Calculated properties

crystal	space group	functional	remark	volume per atom [A^3/atom]	experiment
NaBeAs	P4/nmm	HSE06 hybrid DFT	-	17.2	NaBeAs (P63/mmc): volume = 18.85 Å³/atom (diffraction)
CrTe2	P63/mmc	r2SCAN+rVV10+SOC	not the ground state; doubtful	24.7	-